Calculated properties

Co$_3$PtSi$_8$ in Cmmm, no. 65 (at 4 gigapascals) was studied in GFN1-xTB (tight binding), where its V/N equals 14 Å3/atom.
Within PET-OMat-S (machine-learned potential), zircon-type calcium chromate (+0.75% equibiaxial strain in (001)) is found to have a V/N of 14 Å3/atom. Experiment gives unstrained CaCrO4 (I41/amd) a volume of 13.89 Å³/atom (diffraction).
Sn$_2$N$_2$S in Immm, no. 71 was studied in PBEsol, where its V/N equals 17 Å3/atom.
InGaNAs in P3m1 was studied in PET-OMAD-S (machine-learned potential), where its V/N equals 19 Å3/atom.
RuCoNi$_2$Si$_8$ in Cmmm, no. 65 (at 12 gigapascals) was studied in PBE, where its V/N equals 13 Å3/atom.
alpha-quartz SiO2 in P3221 (+2.4% biaxial strain in the (0001) plane) was studied in non-SCC DFTB (tight binding), where its V/N equals 13 Å3/atom. In the lab, unstrained SiO2 (P3221) shows a volume of 12.55 Å³/atom (diffraction).
Within WC, Mg$_5$Cd$_3$S$_8$ in P-4, no. 81 is found to have a V/N of 24 Å3/atom.
SnCSi$_2$O$_8$ in C2, no. 5 was studied in PBE, where its V/N equals 13 Å3/atom.
Within PBE, CuAlSSe in Cc is found to have a V/N of 20 Å3/atom.
Hf$_2$ZrCN in R3m, no. 160 (-0.5% equibiaxial strain in (0001)) was studied in PET-MAD-S 1.6 (machine-learned potential), where its V/N equals 15 Å3/atom.
TaNb3N4 in R-3m (at 8 GPa) was studied in SevenNet-l3i5 (machine-learned potential), where its V/N equals 11 Å3/atom.
Within PBEsol, PbHf$_2$SiO$_8$ in Pm, no. 6 is found to have a V/N of 12 Å3/atom.
Within PBE, monoclinic aluminum niobate in C2/m, no. 12 is found to have a V/N of 12 Å3/atom.
Within PBEsol, CuAlTe$_2$ (copper aluminum ditelluride) in I-42d, no. 122 is found to have a V/N of 27 Å3/atom.
KNaPbN$_2$ in P-4m2, no. 115 (ε_[110] = +1.5%, uniaxial) was studied in CHGNet 0.3.0 (machine-learned potential), where its V/N equals 21 Å3/atom.
Si$_2$CGe in Pmn2$_1$, no. 31 (+1.5% equibiaxial strain in (001)) was studied in PBEsol, where its V/N equals 15 Å3/atom.
Ge$_3$Si$_3$P$_8$ in Pm, no. 6 was studied in PET-OMat-S (machine-learned potential), where its V/N equals 22 Å3/atom.
SiC (silicon carbide) in P3m1, no. 156 (-1.5% equibiaxial strain in (0001)) was studied in EDIP (force field), where its V/N equals 10 Å3/atom. When unstrained SiC (27-layer polytype, R3m) is measured, the volume is 10.34 Å³/atom (diffraction).
trirutile Cr$_2$TeO$_6$ was studied in PBE+U, where its V/N equals 11 Å3/atom. When Cr2TeO6 (P42/mnm) is measured, the volume is 10.35 Å³/atom (diffraction).
Within GFN1-xTB (tight binding), GeSi3 in P3m1 (+2.4% biaxial strain in the (0001) plane) is found to have a V/N of 23 Å3/atom.
In2AlAs3 in Cm (Cm order) was studied in PBE, where its V/N equals 27 Å3/atom.
CuInSe$_2$ (copper indium diselenide) in P-4m2, no. 115 (at 2 gigapascals) was studied in PET-MAD-S 1.6 (machine-learned potential), where its V/N equals 24 Å3/atom. Measurements on CuInSe2 (I-42d) at ambient pressure find a volume of 24.26 Å³/atom (diffraction).
Hg$_3$S$_2$Se in Cc, no. 9 was studied in MACE-MPA-0 (machine-learned potential), where its V/N equals 28 Å3/atom.
Cu2ZnSnS4 in I-42m was studied in LDA, where its V/N equals 19 Å3/atom. As measured, Cu2ZnSnS4 (I-4) has a volume of 20.02 Å³/atom (293 K, diffraction).
Within LAK, wurtzite indium nitride in P6$_3$mc, no. 186 (ε_[1-100] = -0.75%, uniaxial) is found to have a V/N of 16 Å3/atom. In the lab, unstrained InN (P63mc) shows a volume of 15.39 Å³/atom (diffraction).
rock-salt cesium fluoride (at 3 gigapascals) was studied in AM05, where its V/N equals 25 Å3/atom. Measurements on CsF (Fm-3m) at ambient pressure find a volume of 27.11 Å³/atom (diffraction).
Within MEAM (force field), Fe$_3$Co in Cmmm, no. 65 (ε_[001] = -0.75%, uniaxial) is found to have a V/N of 12 Å3/atom.
Within MACE-MPA-0 (machine-learned potential), tetragonal perovskite lead titanate (+2% equibiaxial strain in (110)) is found to have a V/N of 15 Å3/atom. In the lab, unstrained PbTiO3 (P4mm) shows a volume of 12.68 Å³/atom (298 K, diffraction).
Mo2SSe3 in P3m1 (-1% biaxial strain in the (0001) plane) was studied in PET-OMAD-S+D3(BJ) (machine-learned potential), where its V/N equals 18 Å3/atom.
Pb$_6$ZnTe$_7$ in R-3m, no. 166 was studied in GFN1-xTB (tight binding), where its V/N equals 29 Å3/atom.
CoFeNi$_2$ in P4mm, no. 99 (ε_[001] = -1%, uniaxial) was studied in PBE, where its V/N equals 11 Å3/atom.
Within PBE, Ta$_2$FeB$_2$ in P4/mbm, no. 127 is found to have a V/N of 11 Å3/atom.